DFT results

Ga2AlAsSb2 (space group P3m1), +1% isotropic strain within the (0001) plane / DFT-PBEsol / strain energy per atom 1.995 meV per atom / mean biaxial stress (tension positive) 1.173 GPa
NaLaTi2O6 (space group I-42m), +1.2% isotropic strain within the (100) plane / rSCAN / calculated electronic band gap 2.3 eV
zinc-blende ZnS (space group F-43m), -0.5% biaxial strain in the (001) plane / CHGNet 0.3.0 (machine-learned potential) (remark: without LO-TO splitting) / highest optical phonon frequency at Γ 250 cm⁻¹ [measured: unstrained ZnS (F-43m): highest zone-centre phonon = 277 cm⁻¹ (Raman scattering at room temperature)]
WMo2N3 (space group P-3m1), +0.8% biaxial strain in the (0001) plane / PET-MAD-S 1.6 (machine-learned potential) / strain energy per atom 2.032 meV per atom / mean biaxial stress (tension positive) 3.989 GPa